Simulation summary

PtSn4 (No. 68) | r²SCAN+rVV10 | calculated band gap 0.00 eV; vs lab value: band gap 0 eV (orthorhombic PtSn4 type, metallic, no gap)
wurtzite CdSe (P63mc), (10-10) surface, 11.2 Å film | GGA-PBE | calculated band gap 1.19 eV; vs lab value: bulk CdSe (hexagonal, P63mc): band gap 1.75 eV
BiSbSeTe2 (No. 160), two-dimensional structure, 3L | HSE | calculated band gap 0.51 eV
LiCuBr2 (No. 115), two-dimensional structure, 4L | PBE+D3(BJ)+SOC | calculated band gap 1.94 eV
La3Si2 (No. 127) | r²SCAN+D3(BJ) | calculated band gap 0.00 eV
MoSeTe (No. 156), two-dimensional structure, 4L | HSE06@PBE | calculated band gap 0.97 eV
wurtzite indium monophosphide (11-20) surface, 4.1-Å-thick slab | GLLB-SC | calculated band gap 3.52 eV; vs lab value: InP (P63mc): band gap 1.42 eV (nanostructure, 300 K, photoluminescence)
ZnTe (zinc telluride) | HSE | calculated band gap 2.00 eV; vs lab value: band gap 2.26 eV
GaS (R-3m), sheet, 1 layer | LDA (VWN) | calculated band gap 2.23 eV; vs lab value: GaS (3-layer polytype, R-3m): band gap 2.55 eV (film, room-temperature photoluminescence)
AlGaH6 (No. 74) | revPBE+D3(BJ) | calculated band gap 1.28 eV
LuF3 (lutetium(III) fluoride) (No. 164), (11-20) surface plane, 7.7-Å-thick slab | HSE | calculated band gap 8.75 eV
SnSi3C4 (No. 160) | HSE06@PBE | calculated band gap 1.39 eV
CuPt-ordered InGaP2 (11-20) surface (No. 160), 8.0-Å-thick slab | r²SCAN | calculated band gap 1.59 eV; vs lab value: bulk Ga0.5In0.5P (CuPt-ordered, R3m): band gap 1.85 eV (298 K, ordered alloy, smallest gap observed)
Cs2O (dicesium oxide) (No. 166), (11-20) surface plane, 6.4-Å-thick slab | HSE06@PBE | calculated band gap 1.86 eV; vs lab value: Cs2O (R-3m): band gap 2.0 eV (n-type)
γ-copper monoiodide | PBE0 | calculated band gap 3.48 eV; vs lab value: band gap 2.95 eV (298 K)
W2Te3S (No. 8), two-dimensional structure, 2L | HSE06@PBE | calculated band gap 1.41 eV
rock-salt stannous selenide (110) surface, 18.9-Å-thick slab | r²SCAN | calculated band gap 0.00 eV; vs lab value: bulk SnSe (orthorhombic, Pnma): band gap 0.9 eV
Sr4Bi2O (100) surface (No. 139), 7.6-Å-thick slab | GGA-PBE | calculated band gap 0.00 eV
HfTa2O6 (10-10) surface (No. 164), 6.3-Å-thick slab | GGA-PBE (remark: doubtful: the gap is so narrow that the bands may be crossed or inverted) | calculated band gap 0.05 eV
chalcopyrite zinc tin diarsenide (110) surface, 10.3-Å-thick slab | r²SCAN | calculated band gap 0.56 eV; vs lab value: bulk ZnSnAs2 (I-42d): band gap 0.7 eV (polycrystal, thermal gap from Arrhenius slope of high-temperature conductivity)
Mo2SeS3 (No. 8) | PBE0@PBE | calculated band gap 1.87 eV; vs lab value: Mo2SeS3 (alloy, P63/mmc): optical gap 1.79 eV (1 layer, photoluminescence)
cotunnite-type barium dihydride (001) surface, 7.8-Å-thick slab | HSEsol | calculated band gap 3.50 eV
In2PAs, film with its surfaces parallel to the (11-20) planes, slab thickness ca. 10 Å, Miller indices {110} in the underlying cubic lattice, Ga substitution at the outermost In positions | RPBE | calculated band gap 0.00 eV
cubic cesium cadmium trichloride | PW91 | calculated band gap 1.80 eV; vs lab value: CsCdCl3 (P63/mmc): optical gap 4.75 eV (optical absorption)
GeBi2Te4 (R-3m), sheet, 2 layers | GGA-PBEsol | calculated band gap 0.59 eV; vs lab value: bulk GeBi2Te4 (R-3m): band gap 0.23 eV
ZrGe (zirconium monogermanide) (No. 225) | GGA-PBE | calculated band gap 0.00 eV; vs lab value: ZrGe (Pnma): band gap 0 eV (metallic, no gap)
Sb8S6TeSe5 (No. 6) | HSE06@PBE | calculated band gap 1.19 eV
TaTe2 (R-3m) | PBE+D3(BJ) | calculated band gap 0.00 eV; vs lab value: TaTe2 (C2/m): band gap 0 eV (metallic, no gap)
berndtite (stannic sulfide) (No. 164), two-dimensional structure, 4L | PBE0@PBE | calculated band gap 2.89 eV; vs lab value: SnS2 (P-3m1): band gap 2.27 eV (monolayer)
Hf3SnO8 (No. 121) | GGA-PBE | calculated band gap 3.60 eV
InGa3O6 (No. 146) | HSE | calculated band gap 3.88 eV; vs lab value: (In0.25Ga0.75)2O3 (alloy): band gap 4.55 eV (PLD film)
AlIn3Ga2Se6, two-dimensional structure | HSE | calculated band gap 2.55 eV